First-principles data

Compound  Space group  Case  measured  Functional  Result
tetragonal KIOF4  P4/n, no. 85  -  -  G₀W₀@r2SCAN (with r2SCAN's spin-orbit coupling added)  computed lowest direct G₀W₀ quasiparticle gap including SOC 8.78 eV; computed G₀W₀+SOC gap difference E_g(direct) − E_g(fundamental) 0.04 eV
tetragonal MnCsO4  I41/amd, no. 141  -  -  r2SCAN  net magnetic moment μ 0.00 μB/atom
RbLuF4  P21/m  -  -  PBEsol, Reuss's bound at 300 K  bulk modulus in the Reuss approximation at 300 K calculated with the PBEsol functional 62.3 GPa
hexagonal Fe2Mn2GeP  P-6, no. 174  -  -  r2SCAN  net magnetic moment μ 1.57 μB/atom
Er7Au2Te2  Imm2  -  Er7Au2Te2 (C2/m): volume = 26.43 Å³/atom (293 K, diffraction)  PBE  volume per atom 27.3 Å³/atom
LiSnN  P63mc  -  -  HSE06  computed direct gap E_g^dir 2.34 eV
monoclinic CdAg2RaSb2  P21/m, no. 11  -  -  r2SCAN+rVV10  volume per atom 27.9 Å³/atom
monoclinic ScYLi2O4  P21/m, no. 11  -  -  r2SCAN  formation enthalpy -3.17 eV atom⁻¹
monoclinic Tc2CrNaO6  Cm, no. 8  -  -  r2SCAN+U  net magnetic moment μ 0.00 μB/atom
rhombohedral Ta2LiNaO6  R3, no. 146  ISPIN = 1  -  r2SCAN  volume per atom 12.0 Å³/atom
tetragonal Re4CeB4  P42/n, no. 86  -  -  r2SCAN  net magnetic moment μ 0.11 μB/atom
monoclinic MnHPO4  C2/c, no. 15  -  -  r2SCAN+U  density ρ 3.32 g/cm³; formation energy with respect to competing phases 7 meV per atom
monoclinic Gd2O3  C2/m, no. 12  -  density = 8.22 g/cm³ (monoclinic)  r2SCAN+rVV10  density ρ 8.42 g/cm³; formation energy with respect to competing phases 7 meV per atom; cohesive energy per atom 7.19 eV atom⁻¹
trigonal Al3Cu2Co4Hf3  P-3m1, no. 164  -  -  r2SCAN  site magnetic moment (max.) 1.31 μ_B; saturation magnetic polarisation J_s 0.27 T; abs(P(E_F)) 48 %; energy gain of the FM state over the most stable alternative spin configuration 6.7 meV per magnetic atom
Dion–Jacobson layered perovskite Ta3Ca2RbO10  -  -  -  PBE  density ρ 6.08 g/cm³; formation energy with respect to competing phases 26 meV per atom; cohesive energy per atom 6.64 eV atom⁻¹
triclinic BaS2O7  P1, no. 1  -  -  an optimally tuned hybrid (PBE-based, with a spin-orbit correction)  computed optimally tuned hybrid-functional separation between the lowest direct gap and the fundamental gap 0.07 eV
tetragonal ThSbN  P4/nmm, no. 129  -  -  r2SCAN  net magnetic moment μ 0.00 μB/atom
Ag2PdCl4  C2/m  -  -  HSEsol  computed energy band gap 1.94 eV
monoclinic BiKClF7  C2/m, no. 12  -  -  r2SCAN  density ρ 3.73 g/cm³; formation energy with respect to competing phases 25 meV per atom; cohesive energy per atom 3.04 eV atom⁻¹
tetragonal ordered Cs0.5Li0.5Cl  P4/nmm, no. 129  -  -  HSE06  computed direct gap E_g^dir 6.72 eV
Cu3Au-type RhMn3  -  -  -  r2SCAN  net magnetic moment μ 0.97 μB/atom
triclinic P2HCl3F2  P1, no. 1  -  -  r2SCAN+D4  formation enthalpy -1.20 eV atom⁻¹
cubic RuReV2  Fm-3m, no. 225  -  -  r2SCAN  rigidity modulus 138 GPa; Young's modulus 355 GPa
tetragonal Ni3K7O6  P4/mmm, no. 123  -  -  r2SCAN  site magnetic moment (max.) 1.28 μ_B